{"formula": "NiFeB2", "case": "(010)-oriented film, thickness: approx. 9 Å, indexing: ordered cell, substitution: Mn for outermost Fe", "xc": "DFT-LDA", "workfunction [eV]": 5.17}
{"formula": "orthorhombic SnPd(001)", "sg": "Pnma", "case": "12.6 Å thin film", "xc": "r²SCAN+SOC", "remark": "doubtful: it includes the strain energy of another functional's geometry", "E_surf [J m-2]": 1.07}
{"formula": "tetragonal IrNa4O4", "sg": "I4/m", "xc": "GGA-PBEsol", "remark": "doubtful: a missing or small moment may come from starting with too little spin, or none", "average bond length from Ir to its 4 closest atoms [angstrom]": 1.915}
{"formula": "rhombohedral Cd5SSe2Te2", "sg": "R3m", "xc": "PW91", "remark": "doubtful: it includes the strain energy of another functional's geometry", "ΔHf [eV/atom]": -0.53}
{"formula": "cubic NiVSi", "sg": "F-43m", "xc": "PET-OMat-S (machine-learned potential)", "modulus of rigidity (Hill average) [GPa]": 72.48, "Hill-averaged Young's modulus [GPa]": 188.6, "elastic stiffness c11 [GPa]": 237.9, "elastic stiffness c12 [GPa]": 118.4, "elastic stiffness c44 [GPa]": 82.46}
{"formula": "monoclinic Bi4CdCaO12", "sg": "Pm", "case": "neutral V_Bi defect (site 1 of 2), supercell size: 36 atoms", "xc": "r²SCAN", "total magnetic moment per cell [μ_B]": 5, "maximum atom-resolved spin moment [μ_B]": 0.724}
{"formula": "orthorhombic AlGa4P5(100)", "sg": "Imm2", "case": "5.8 Å thin film", "xc": "GGA-PBE", "conduction band minimum below the vacuum level [eV]": 4.95}
{"formula": "monoclinic GeSi2N4", "sg": "Pm", "case": "In_Si defect (site 4 of 4), 1 of 8 replaced", "xc": "GGA-PBE", "unit cell dimension a [angstrom]": 7.990, "lattice parameter b [angstrom]": 3.034, "unit cell dimension c [angstrom]": 7.879, "mean dopant–neighbour distance over the 4 closest atoms [angstrom]": 2.051, "relative variation of the volume per atom [%]": 5.018}
{"formula": "rock salt TiN(001)", "case": "16.8 Å thin film", "xc": "MACE-MPA-0 (machine-learned potential)", "E_surf [J m-2]": 1.25}
{"formula": "orthorhombic GaAl2P2As(010)", "sg": "Imm2", "case": "5.9 Å thin film", "xc": "GGA-PBE", "theoretical energy band gap [eV]": 0.26}
{"formula": "monoclinic ZnHg2Se3", "sg": "C2", "case": "Al_Zn defect, Al doping level: 11.1%", "xc": "PBEsol+D3(BJ)", "theoretical widest gap in the density of states around EF [eV]": 0.777, "theoretical energy of the lowest unoccupied state relative to the highest occupied state [eV]": 0.000}
{"formula": "hcp Cu(0001)", "sg": "P6_3/mmc", "case": "12.3 Å thin film", "xc": "GGA-PBE", "density of states N(E) averaged over approximately EF ± 0.2 eV [states/eV per atom]": 0.343}
{"formula": "orthorhombic CuLa2O4", "sg": "Fmmm", "xc": "PBE+U", "mean atomic volume [A^3/atom]": 14.5, "experiment": "volume = 13.65 Å³/atom (diffraction)"}
{"formula": "TiGe2O6", "sg": "C2", "xc": "MACE-MPA-0 (machine-learned potential)", "mean atomic volume [A^3/atom]": 16.3}
{"formula": "tetragonal SnGeS4", "sg": "I4_1/a", "case": "nanosheet, 3-layer-thick film", "xc": "rev-vdW-DF2", "electron effective mass m* [m_e]": 0.22}
{"formula": "tetragonal AlLiSi(001)", "sg": "P4/nmm", "case": "19.9 Å thin film", "xc": "RPBE+D3", "E_surf [J m-2]": 0.58}
{"formula": "Al2AsP", "sg": "P3m1", "case": "(11-20) surface, 5.9 Å film", "xc": "DFT-LDA", "conduction band minimum below the vacuum level [eV]": 4.60}
{"formula": "tetragonal TiZr2N3(001)", "sg": "I4/mmm", "case": "6.8 Å thin film", "xc": "PET-OMAD-S (machine-learned potential)", "E_surf [J m-2]": 1.19}
{"formula": "Zr2InN3", "sg": "Immm", "xc": "MACE-MPA-0 (machine-learned potential)", "ΔHf [eV/atom]": -0.95}
{"formula": "Al8AsP3Sb4", "sg": "I-4m2", "xc": "GGA-PBEsol", "ΔHf [eV/atom]": -0.26}
{"formula": "tetragonal AlGaAs2", "sg": "P-4m2", "case": "Sn_Al defect, doped at 1 in 8, biaxially strained by +2% in the (001) plane", "xc": "SevenNet-0 (machine-learned potential)", "substitution energy E_sub [eV]": 0.97}
{"formula": "tetragonal Ba4F4ICl3", "sg": "I4mm", "xc": "GGA-PBEsol", "frequency of the highest optical mode at Γ in the computed cell [cm⁻¹]": 282.4, "BaFI–BaFCl mixing energy (P4/nmm endmembers as reference) [meV/atom]": 28.26}
{"formula": "trigonal Ge5Si3", "sg": "P3m1", "xc": "GGA-PBE", "unit cell dimension a [angstrom]": 3.979, "unit cell dimension c [angstrom]": 13.04}
{"formula": "trigonal GaInS2", "sg": "P-3m1", "case": "neutral In_i defect, (0001) biaxial strain ε = +0.75%, 32-atom cell, relative to the pure elements", "xc": "DFT-LDA", "remark": "doubtful: it includes the strain energy of another functional's geometry", "formation energy [eV]": 1.13}